Cd3Hg5Te8 (R3m)
functional: r2SCAN meta-GGA
E_form: -0.33 eV/atom

Fe4PtPdNi2 (Cmmm), at 5 GPa
functional: HSE03
net magnetic moment μ: 1.82 Bohr magnetons per atom

Mg3Hg2Te5 (I-4m2)
functional: HSEsol
calculated minimum direct band gap: 1.314 eV
hole eff. mass (directional harmonic avg.): 0.316 m_e

rocksalt CaS
functional: HSE06 hybrid DFT
calculated minimum direct band gap: 4.338 eV
measured: smallest direct gap 5.34 eV (NaCl type, single crystal, 2 K, direct gap at X point)

SnGe3Se3Te (Pm), biaxial ε∥ = +2.4%, (001) plane
functional: DFT-LDA
average electron effective mass: 0.25 m_e

Ni3AgIn5 (I-4m2)
functional: r2SCAN meta-GGA
optical reflectance for 589 nm light: 55.97 %
n at 589 nm: 2.372
extinction coefficient κ (λ = 589 nm): 3.191
n at 193 nm: 0.839
extinction coefficient κ (λ = 193 nm): 1.892

Ag2SiO3 (P212121), biaxial ε∥ = +1.5%, (001) plane
functional: GGA-PBEsol
calculated electronic band gap: 0.60 eV

KCu4S3 (P4/mmm), +2% biaxial strain in the (001) plane
functional: HSE03
calculated electronic band gap: 0.00 eV
measured: unstrained KCu4S3 (P4/mmm): band gap 0 eV (metallic, no gap)

Ti2N2Te (P-3m1)
functional: GGA-PBEsol
lowest zone-center optical phonon frequency (negative if imaginary): 97.93 cm⁻¹

RuIrNi4Si6 (Pmm2)
functional: GGA-PBEsol
θD from elastic constants: 517.0 K

SrMg2Te3 (P-3m1)
functional: r2SCAN meta-GGA
E_form: -1.30 eV/atom

BaCuTiH6 (F-43m), under uniaxial strain of +1% in the [111] direction
functional: DFT-LDA
remark: doubtful: the cells may differ in a second way, such as a distortion that only some of them made, so their differences needn't come from the stated change
net magnetic moment μ: 0.11 Bohr magnetons per atom